| compound | space group | case | functional | result | experiment |
|---|---|---|---|---|---|
| Ba6SiN2Te | P-6m2 | - | MACE-MPA-0 (machine-learned potential) | lowest optical-branch frequency at the BZ center (negative for an imaginary mode) -50.93 cm-1 | - |
| ordered Si0.5Ge0.5 | Ama2 | - | PBE+rVV10L | calculated minimum direct band gap 0.385 eV | - |
| SnSe | - | free-standing 2D crystal, lattice parameters set to GeSe values | HSE03 | calculated electronic band gap 1.3 eV | - |
| NdMn2Si2 | I4/mmm | -1% uniaxial strain along [001] | PET-OMat-S (machine-learned potential) | average volume per atom 16 Å³/atom | unstrained NdMn2Si2 (I4/mmm): volume = 17.17 Å³/atom (diffraction) |